First-principles data

Within DFT (PBEsol), Mn4S2SeTe [P-6m2, No. 187] (remark: not the ground state) is found to have a density of 5.964 g/cm³. Ba2TiSnO6 [Fm-3m] (+2.25% biaxial strain in the (110) plane, other dimensions held) was studied in DFT (PBE), where its calculated smallest direct gap equals 2.308 eV. HfO8Si2Zr [I-4m2, No. 119] was studied in DFT (PBE), where its lowest optical phonon at the zone centre (negative if imaginary) equals 135.6 cm⁻¹. In experiments on Ni (Fm-3m), the volume is 10.94 Å³/atom (293 K, diffraction). nickel (no spin) was studied in r2SCAN meta-GGA, where its volume equals 10.4 Å³/atom. In the lab, AlP (F-43m) shows a smallest direct gap of 3.62 eV. zinc-blende aluminum phosphide was studied in GW (G0W0@PBEsol), where its calculated smallest direct gap equals 4.147 eV. CdHg3SeTe3 [Pmm2, No. 25] was studied in DFT (PBEsol) (remark: doubtful), where its shear modulus (Hill average) equals 13.75 GPa, its Young's modulus (Hill average) equals 37.36 GPa, its Poisson's ratio (Hill average) equals 0.358, its longitudinal speed of sound in a polycrystal equals 2.900 km/s, its transverse speed of sound in a polycrystal equals 1.363 km/s and its elastic Debye temperature equals 142.4 K. Experiment gives SiC (P63mc) a formation enthalpy of -65.2 kJ/mol, or -0.338 eV/atom (6H, 298 K). moissanite-6H (silicon carbide) (started as P63mc) was studied in PET-OMat-S (machine-learned potential), where its formation energy equals -0.26 eV/atom. Within DFT (PBEsol), Ni3Pt3Sn2 [P-4m2, No. 115] (on the lattice of Pt3Ni3Pb2) is found to have a mean distance to the nearest neighbour of 2.737 Å and a mean distance from the Sn site to its 12 nearest neighbours of 2.775 Å. Within DFT (PBE), AlAs2Ga [Cm, No. 8] (Cm order) is found to have a volume of 23.8 Å³/atom. Ba2O9SrTi3 [Pmm2, No. 25] (+1.5% shear strain between [100] and [001]) was studied in rigid-ion Morse (force field) (remark: doubtful), where its energy relative to the unstrained cell equals 1.145 meV/atom and its shear stress equals 1.948 GPa. Co3Pd [P-3m1, No. 164] was studied in DFT (PBEsol), where its density of states within about 0.4 eV of the Fermi level equals 1.052 states/eV per atom, its spin polarisation near the Fermi level equals -58.30 % and its largest spin moment on one atom equals 1.920 μB. Within SevenNet-0 (machine-learned potential), NOZr2 [R-3m, No. 166] is found to have an elastic constant C44 of 58.12 GPa, a Poisson's ratio (Hill average) of 0.390, a longitudinal speed of sound in a polycrystal of 6.095 km/s, a transverse speed of sound in a polycrystal of 2.592 km/s and an elastic Debye temperature of 378.2 K. A sheet of HfZrSn2Se8 (-1.5% biaxial strain in its plane) was studied in PET-OMAD-S (machine-learned potential), where its energy relative to the unstrained cell equals 4.203 meV/atom and its mean in-plane stress, positive in tension equals -1.117 N/m. Experiment gives unstrained Fe3Pt (Cu3Au type, Pm-3m) a saturation moment per atom of 2.24 μB (0 K, ordered state). Within DFT (PBE), L12 Fe3Pt [Pm-3m, No. 221] (+1% biaxial strain in the (001) plane) is found to have a magnetic moment of 2.10 μB/atom. K2TaBiO6 [Fm-3m] was studied in DFT (PBEsol), where its calculated band gap equals 0.66 eV. Na2MnZnSb2 [P-4m2] (+1% biaxial strain in the (001) plane) was studied in DFT (PBE), where its largest spin moment on one atom equals 3.821 μB, its energy relative to the unstrained cell equals 0.890 meV/atom and its mean in-plane stress, positive in tension equals 0.606 GPa.